| Compound | Space group | Case | Method | Computed min. direct gap [eV] | experimental value |
|---|---|---|---|---|---|
| KBiZr$_2$O$_6$ (potassium bismuth zirconium oxide) | P4/mmm, #123 | - | HSE06@PBE | 4.056 | - |
| AlInGa2S6 | R3 | - | HSE06@PBE | 2.071 | - |
| zinc-blende gallium antimonide | F-43m, #216 | [110] axis strained uniaxially by +3% | B3LYP | 0.625 | unstrained GaSb (ZnS type, F-43m): band gap = 0.7 eV (298 K) |
| InGaAl2N4 | Pm | -1% biaxial strain in the (001) plane | HSE06@PBE | 2.755 | - |
| InAl$_3$P$_2$As$_2$ | Pmm2, #25 | uniaxial ε_[100] = +1.6%, ε$_⊥$ = 0 | GLLB-SC | 2.471 | - |
| ordered InSe$_{0.5}$S$_{0.5}$ | - | two-dimensional (2D) nanosheet | r2SCAN meta-GGA | 2.135 | - |
| ordered Zr$_{0.75}$Hf$_{0.25}$O$_2$ | Amm2, #38 | [100] axis strained uniaxially by -1% | DFT (PBE) | 4.185 | - |
| lithium thiogallate | P2$_1$, #4 | [100] axis strained uniaxially by +1.2% | DFT (PBEsol) | 2.330 | unstrained LiGaS2 (Pna21): band gap = 4.15 eV |
| HfGeSi$_2$O$_8$ | I-4m2, #119 | - | DFT (PBEsol) | 1.552 | - |
| In$_2$GaAlO$_6$ (indium gallium aluminum oxide) | P-6m2, #187 | - | r2SCAN meta-GGA | 2.492 | - |
| Sc$_2$AlGaO$_6$ (scandium aluminum gallium oxide) | R3, #146 | biaxially strained by +1.2% in the (0001) plane | DFT (PBEsol) | 4.508 | - |
| ordered Cd$_{0.75}$Zn$_{0.25}$S | P-43m, #215 | - | PBEsol+SOC | 1.174 | - |
| MgCdZn2O4 | Pm | +1.5% shear strain between [100] and [010] | DFT (PBEsol) | 0.680 | - |
| cubic gallium phosphide | - | - | GW (G₀W₀@PBE) | 2.343 | smallest direct gap = 2.78 eV (zincblende, 300 K, at zone centre) |
| cubic sodium tantalate | - | - | r2SCAN meta-GGA | 3.542 | NaTaO3 (perovskite, Pnma): band gap = 4.0 eV (approximate) |
| LaYLu2O6 | R32 | at 8 GPa | DFT (PBE) | 3.467 | - |
| ordered CdSe$_{0.5}$Te$_{0.5}$ | R3m, #160 | biaxially strained by +3% in the (0001) plane | DFT (PBE) | 0.254 | - |
| wurtzite AlN | P63mc | - | rSCAN | 4.758 | band gap = 6.2 eV (2H, 300 K) |
| KLaTiO4 | P4/nmm | +2% biaxial strain in the (001) plane | HSE06 hybrid DFT | 4.143 | unstrained KLaTiO4 (P4/nmm): band gap = 4.09 eV (powder) |
| B1 cesium bromide | - | biaxially strained by -1.5% in the (001) plane | PBE+D4 | 4.407 | unstrained CsBr (Pm-3m): band gap = 7.3 eV |
| ordered W$_{0.5}$Mo$_{0.5}$S$_2$ | P-6m2, #187 | uniaxial ε_[11-20] = +2%, ε$_⊥$ = 0 | PBE0 | 2.734 | unstrained W0.5Mo0.5S2 (alloy, P63/mmc): smallest direct gap = 1.86 eV (300 K, A exciton transition energy, exciton binding not added) |
| Tl$_2$TeI$_6$ | Fm-3m, #225 | - | r2SCAN meta-GGA | 1.739 | Tl2TeI6 (P21/c): optical gap = 1.47 eV (optical) |
| CsCl-type rubidium iodide | - | +2% biaxial strain in (001), no Poisson relaxation | GW (G₀W₀@PBE) | 5.655 | unstrained RbI (rock salt, Fm-3m): band gap = 6.3 eV (mostly low-temperature values) |
| Au$_4$NF | P-43m, #215 | - | B3LYP | 1.104 | - |
| MgZn2O3 | P-3m1 | - | PBE+D4 | 1.870 | MgZn2O3 (alloy, P63mc): band gap = 3.99 eV (film, optical transmission) |
| Cd$_3$S$_2$Se | P3m1, #156 | - | GW (G₀W₀@PBE) | 1.412 | - |
| Sn3SiGe2O12 | P2 | - | r2SCAN meta-GGA | 2.854 | - |
| Sr3Sn2O7 | I4/mmm | - | r²SCAN+SOC | 3.437 | - |
| ordered Sc$_{0.5}$In$_{0.5}$N | R-3m, #166 | biaxially strained by +1.2% in the (0001) plane | DFT (PBE) | 2.402 | - |
| cubic perovskite RbZnF3 | Pm-3m | - | rSCAN | 6.173 | - |
| rhombohedral germanium telluride | - | biaxially strained by -1% in the (11-20) plane | HSE06@PBE | 0.666 | - |
| Zr$_3$TiO$_6$Se$_2$ | Pm, #6 | - | GW (G₀W₀@PBE) | 2.603 | - |